DFT results

Within r²SCAN, In4GaP3Sb2 (space group R3m) (remark: doubtful: it includes the strain energy of another functional's geometry) is found to have a formation energy of -0.23 eV atom⁻¹.

Within GGA-PBEsol, Al3 As3 Ga2 Sb2 (space group Cm, No. 8) is found to have a formation energy of -0.27 eV atom⁻¹.

Within GGA-PBE, In2AlSb3 (space group Imm2) (on the lattice of Ga2AlSb3) (remark: without LO-TO splitting) is found to have a highest Γ-point phonon frequency of 338 cm⁻¹.

Within GGA-PBE, Ga2 O5 Si1 (space group Pnnm, No. 58) is found to have a formation energy of -2.18 eV atom⁻¹.

L12 Pt3In (space group Pm-3m) was studied in GGA-PBE, where its density of states N(E) averaged over approximately EF ± 0.2 eV equals 0.754 states/eV per atom and its average vF equals 3.971 10⁵ m/s.

A free-standing 2D crystal of Pt2 S2 Se4 Ti1 (uniaxial ε = -2% along the shortest lattice translation) was studied in r²SCAN (remark: doubtful), where its ionization potential (IP) equals 5.65 eV.

L12 Ni3Fe was studied in revTPSS, where its density of states N(E) averaged over approximately EF ± 0.2 eV equals 0.694 states/eV per atom, its average vF equals 3.216 10⁵ m/s, its spin polarization near the Fermi level equals -57.39 % and its largest on-site spin moment equals 2.900 Bohr magnetons. Experiment gives it an ordered moment of 2.97 μB (for Fe, neutron diffraction).

Hf2 O10 Zr3 (space group R-3m, No. 166) (external pressure of 5 GPa) was studied in SevenNet-0+D3(BJ) (machine-learned potential), where its volume equals 10.8 Å3/atom.

AlAsO4 (space group P3121) was studied in SevenNet-0 (machine-learned potential), where its formation energy equals -2.01 eV atom⁻¹. Experiment gives it a formation enthalpy of -1431.1 kJ/mol (298.15 K).

Ge3SiO8 (space group C2) (-0.8% biaxial strain in the (010) plane) was studied in GGA-PBE, where its lowest zone-center optical phonon frequency (negative if imaginary) equals 65.81 cm⁻¹, its ε∞ (isotropic average) equals 2.727 and its zero-frequency electronic refractive index (directional average) equals 1.651.

Within r²SCAN, alpha-NiS (space group P63/mmc) is found to have a volume of 13.1 Å3/atom. When it is measured, the volume is 13.60 Å³/atom (diffraction).

Within MACE-MPA-0 (machine-learned potential), Co1 O1 S1 Sr1 (space group Cmcm, No. 63) (remark: not the ground state) is found to have a volume of 17.7 Å3/atom.

Mn1 Si3 Tm1 (space group Cmmm, No. 65) was studied in GGA-PBE, where its lattice constant a equals 3.887 Å, its unit-cell parameter b equals 21.89 Å and its lattice constant c equals 3.929 Å.

Within GGA-PBEsol, cubic perovskite barium titanium oxide ([001], [110] shear strain component = +2.25%) is found to have a theoretical minimum direct band gap of 1.748 eV. As measured, unstrained BaTiO3 (Pm-3m) has a band gap of 3.41 eV (thermal gap from high-temperature equilibrium conductivity (above 600 C), conductivity minimum vs PO2).

Hf3 O8 Zr1 (space group I-42m, No. 121) was studied in GW (G₀W₀@PBE), where its theoretical energy band gap equals 6.01 eV.

AuCd (space group P-6m2) was studied in GGA-PBE, where its bulk modulus B equals 80 GPa.

Ga4TeSe2S (space group R3m) (+2.4% biaxial strain in the (0001) plane) was studied in PBE+D3(BJ), where its εzz (z normal to the (0001) plane) equals -1.737 %.

Within SCAN, Na2Te (space group Fm-3m) is found to have a theoretical energy band gap of 2.64 eV.

In3GaTe2Se2 (space group P3m1) was studied in PET-OMAD-S+D3(BJ) (machine-learned potential), where its volume equals 28.7 Å3/atom.

Within GGA-PBEsol, Co5 Ni4 Pd1 (space group P3m1, No. 156) ((0001)-plane biaxial strain: -1.5%) is found to have a density of states N(E) averaged over approximately EF ± 0.2 eV of 1.018 states/eV per atom, a spin polarization near the Fermi level of -68.11 %, a largest on-site spin moment of 1.725 Bohr magnetons, a strain-induced change in total energy of 7.613 meV atom⁻¹ and a mean in-plane stress σ∥ (positive = tensile) of -7.343 GPa.

Within r²SCAN, Rb2MnF6 (space group Fm-3m) is found to have a largest on-site spin moment of 2.781 Bohr magnetons.

Within r²SCAN, Ag1 Hg1 P1 S3 (space group Cc, No. 9) is found to have a formation energy of -0.21 eV atom⁻¹.

Within PBE0@PBE, Y4MgZnSe8 (space group F-43m) (at 0.5 GPa) is found to have a theoretical energy band gap of 2.25 eV.

Cd1 Te3 Zn2 (space group Cm, No. 8) (Cm ordered phase, 39% dissimilar pairs) was studied in GGA-PBE, where its total energy minus that of the Cm configuration in which 44% of pairs are unlike equals -2.221 meV atom⁻¹.